Q: What does DFT (PBE) give for LiSr₂CBr in No. 123?
A: The mean atomic volume is 25.3 Å3/atom.

Q: What does Stillinger-Weber (force field) give for CdZn₅S₆ in No. 156?
A: The mean atomic volume is 20.6 Å3/atom.

Q: What does DFT (r2SCAN) give for delta-tantalum(III) nitride in No. 225?
A: The mean atomic volume is 10.6 Å3/atom.
As measured, TaN (P6/mmm) has a volume of 11.31 Å³/atom (diffraction).

Q: What does MACE-MPA-0 (machine-learned potential) give for LaScTa2O8 in Cm (-1% biaxial strain in the (001) plane)?
A: The mean atomic volume is 13.7 Å3/atom.

Q: What does DFT (r2SCAN) give for TiV₄Si₃ in No. 140 (biaxial ε_∥ = -1.2%, (001) plane)?
A: The mean atomic volume is 13.0 Å3/atom.

Task: estimate the DFT (PBEsol) result for InGaPSb in No. 160 (biaxial ε_∥ = -1.5%, (0001) plane).
Answer: mean atomic volume 26.4 Å3/atom

Task: estimate the DFT (PBE) result for TiMo2 in Fmmm (-2% uniaxial strain along [010]).
Answer: mean atomic volume 15.8 Å3/atom

Task: estimate the PET-OMAD-S (machine-learned potential) result for A7 elemental antimony.
Answer: mean atomic volume 29.8 Å3/atom
Experiment gives Sb (R-3m) a volume of 29.96 Å³/atom (4 K, diffraction).